Computed values

According to DFT-PBEsol, AlZr₃N (Cmcm) (-1.5% uniaxial strain along [001]) has an atomic volume of 17.0 A^3/atom.
At the MACE-MPA-0 (machine-learned potential) level, rock-salt vanadium nitride (Fm3̄m) shows an atomic volume of 8.4 A^3/atom. As measured, VN (Fm-3m) has a volume of 8.77 Å³/atom (diffraction).
According to hybrid DFT (HSE06), HfCs₂O₃ (Cmcm) has a computed Eg of 5.46 eV.
At the DFT (r2SCAN) level, Zn₂AuCdY₄ (Pmm2) shows an atomic volume of 23.6 A^3/atom.